Computed values

Within BEEF-vdW, Ba$_3$P$_2$ (space group P-3m1) is found to have an energy of formation of -1.04 eV/atom. As measured, Ba3P2 (phase not stated) has a formation enthalpy of -1.02 eV/atom (298 K).
Within r²SCAN, ordered Mg$_{0.8}$Zn$_{0.2}$S (space group I4/m) is found to have a lowest optical phonon at the zone centre (negative if imaginary) of 38.94 cm⁻¹, a mean electronic relative permittivity of 5.502, a long-wavelength refractive index (mean over directions) of 2.346 and a birefringence (extraordinary less ordinary index) of 0.020.
Within SOGGA, C54 TiGe$_2$ (space group Fddd) is found to have an energy of formation of -0.59 eV/atom.
Within r²SCAN, LaCoRh (space group Imma) (same cell size and shape as LaIrRh) is found to have a lowest optical phonon at the zone centre (negative if imaginary) of 78.46 cm⁻¹.
Within HSE06, Al$_3$BAs$_2$P$_2$ (space group Fmm2) is found to have a highest zone-centre vibration of the computed cell of 632.0 cm⁻¹ and an energy of mixing from B2AsP and Al2AsP in the P-4m2 structure of 112.4 meV/atom.
Within PBEsol+SOC, zinc-blende CdSe (-3% uniaxial strain parallel to [111]) is found to have a theoretical band gap of 0.25 eV. Experiment gives unstrained CdSe (sphalerite, F-43m) a band gap of 1.7 eV (300 K, direct).
Within PBEsol, Ga4SiO8 (space group C2/m) is found to have a volume of 10.5 Å³/atom.
Within PET-MAD-S 1.6 (machine-learned potential), SrSeO$_4$ (space group I4$_1$/a) (-0.75% (001) biaxial strain) is found to have a volume of 13.8 Å³/atom. Experiment gives unstrained SrSeO4 (P21/c) a volume of 14.52 Å³/atom (diffraction).
Ca$_3$Cd$_2$Al (space group P4/mmm) (same cell size and shape as Ca$_3$Mg$_2$Al) was studied in HSE06, where its density of states within about 0.2 eV of the Fermi level equals 0.496 states/eV per atom.
WTi (space group P4$_2$/mmc) was studied in r²SCAN, where its theoretical band gap equals 0.00 eV.
W$_2$Pt (space group I4/mcm) (same cell size and shape as W$_2$Co) was studied in r²SCAN, where its lowest optical phonon at the zone centre (negative if imaginary) equals 93.29 cm⁻¹.
Within r²SCAN, delta-Pd$_2$Al$_3$ (space group P-3m1) is found to have a lattice constant a of 4.218 Å, a lattice constant c of 5.158 Å, a density of 6.137 g/cm³ and a mean distance to the nearest neighbour of 2.531 Å. As measured, Pd2Al3 (P-3m1) has a = 4.22, c = 5.15 Å (Ni2Al3 type (D5_13), hexagonal, X-ray diffraction) and a density of 6.132 g/cm³ (X-ray).
Within HSE06, FrK2F3 (space group P-3m1) is found to have a bulk modulus of 27 GPa.
Within HSE06, Ga$_5$AlP$_4$As$_2$ (space group P3m1) (uniaxially strained by +2% along [11-20], zero transverse strain) is found to have a lowest optical phonon at the zone centre (negative if imaginary) of 45.38 cm⁻¹.
Within r²SCAN, Fe$_4$Ga$_3$ (space group I4/mmm) (same cell size and shape as Fe$_4$Al$_3$) is found to have a net moment of 1.39 μB/atom.
Within r²SCAN, RbSr$_2$TaO$_5$ (space group Immm) (remark: doubtful) is found to have a hole mass (harmonic mean over directions) of 2.778 m_e.
Within r²SCAN, Sr2TaNbF14 (space group Pm) is found to have a volume of 13.1 Å³/atom.
ordered Mg$_{0.75}$Zn$_{0.25}$GeO$_3$ (space group C2) was studied in PBEsol, where its static permittivity equals 9.3.
Sn$_2$CP$_4$ (space group Aea2) was studied in vdW-DF2 (remark: doubtful: the gap is so narrow that the bands may be crossed or inverted), where its theoretical band gap equals 0.12 eV.
MgWPt$_2$ (space group P4/mmm) was studied in LDA, where its density of states within about 0.2 eV of the Fermi level equals 0.502 states/eV per atom.
ordered Rb$_2$Sr$_2$As$_{0.5}$P$_{0.5}$Bi (space group I4mm) (same cell size and shape as Cs$_4$Sr$_4$AsPBi$_2$) was studied in evGW0@r2SCAN, where its theoretical band gap equals 1.56 eV.
Pb$_3$SiO$_6$ (space group R-3) was studied in LDA, where its volume equals 12.1 Å³/atom.
Within DD-RSH-CAM, NaIrS$_2$ (space group R-3m) is found to have a theoretical smallest direct gap of 2.564 eV.
Within r²SCAN, FePtPdCu (space group F222) is found to have a density of states within about 0.4 eV of the Fermi level of 0.402 states/eV per atom, a spin polarisation near the Fermi level of -40.39 % and a largest spin moment on one atom of 3.469 μB.